DFT-PBE gives the (110) surface plane of rock-salt indium nitride (space group Fm3̄m, No. 225) (8.3 Å slab) a nearest-neighbor distance averaged over all atoms of 2.284 Å, a z_max − z_min of the slab's atomic positions of 6.592 Å and a separation of the closest pair of atoms of 2.225 Å.
HSE06@PBE predicts that a two-dimensional crystal of CdI2-type hafnium diselenide (3L) has an ionization potential (IP) of 5.87 eV.
DFT-PBE gives Pt2GeSi (space group Pmma) a volume of 15.6 A^3/atom.
Experiment gives Ga1 In1 O3 (P63/mmc) a volume of 11.42 Å³/atom (diffraction). DFT-r2SCAN predicts that Ga1 In1 O3 (space group R32, No. 155) has a volume of 11.2 A^3/atom.
rev-vdW-DF2 predicts that a two-dimensional crystal of B2 C1 Te1 (space group P3m1, No. 156) (1 monolayer) has a density of electronic states g(E) within roughly 0.2 eV on either side of the Fermi level of 0.267 states/eV per atom.
PET-OMAD-S (machine-learned potential) gives the (112̄0) surface plane of C2 Si1 Ti1 (space group P3m1, No. 156) (6.5 Å slab) a γ_surf of 1.98 J/m^2.
MACE-MPA-0 (machine-learned potential) predicts that Bi1 O6 Pb2 S6 Sb3 (space group P1, No. 1) (remark: doubtful: it relaxed to a cell whose proportions differ from the given one's by over 8%) has a K0 of 32 GPa.
DFT-PBEsol gives the neutral point defect Li_{Pb} in Li3 Pb1 (space group Fm3̄m, No. 225) (simulation box of 32 atoms) a density of electronic states g(E) within roughly 0.4 eV on either side of the Fermi level of 0.311 states/eV per atom.